Formula, Symmetry, Case, Functional, Result, expt.
AgK2Cs3Sb2, R-3m, biaxially strained by -3.6% in the (10-10) plane, GW (G0W0@r2SCAN), calculated direct band gap 2.361 eV, -
TiHfGe2O8, C2/m, -, HSEsol, calculated direct band gap 3.039 eV, -
NaCs2NF6, Fm-3m, at 3 GPa, hybrid DFT (HSE06), calculated direct band gap 4.340 eV; m_h* (harmonic average over directions) 6.414 m₀, -
SnAlAgSe4, I-4, -, HSE03, calculated direct band gap 1.982 eV, -
In2MgS4, P63mc, "ε_[1-100] = +0.5%, uniaxial", HSE06@PBE, calculated direct band gap 1.547 eV, -
GaKGeO4, I-4, -, SG4, calculated direct band gap 2.238 eV, -
C4H12Si, Pnma, at 6 GPa, DD-PBE0, calculated direct band gap 9.669 eV, -
B6P3AsSb2, P3m1, -, evGW@r2SCAN, calculated direct band gap 2.073 eV, -
Mg2AuGaSe4, I-42m, -, hybrid DFT (HSE06), calculated direct band gap 1.881 eV, -
C6H6B2F2O4, P-1, -, r2SCAN+D3(BJ), calculated direct band gap 3.133 eV, -
In5BiS2Te7, Cm, -, HSE06+D3(BJ), calculated direct band gap 0.774 eV, -
SnNa2SeTe, P21/m, -, DFT-PBEsol, calculated direct band gap 1.099 eV, -
beta-InSe, -, at 1 GPa, evGW0@PBEsol, calculated direct band gap 1.207 eV, "InSe (P63/mmc): band gap 1.34 eV (as the energy of the lowest free exciton, at 17 K, by optical absorption, on a single crystal)"
SnSeO, P31, biaxially strained by +0.5% in the (0001) plane, DFT-PBEsol, calculated direct band gap 1.218 eV, -
Sb2S3, R-3c, at 1 GPa, HSEsol, calculated direct band gap 1.593 eV; median optical transition energy 4.176 eV, "Sb2S3 (Pnma) at ambient pressure: smallest direct gap 1.72 eV (single crystal, direct, optical absorption)"
chalcopyrite InAgTe2, -, -, hybrid DFT (HSE06), calculated direct band gap 0.986 eV, "smallest direct gap 1.12 eV (300 K, absorption)"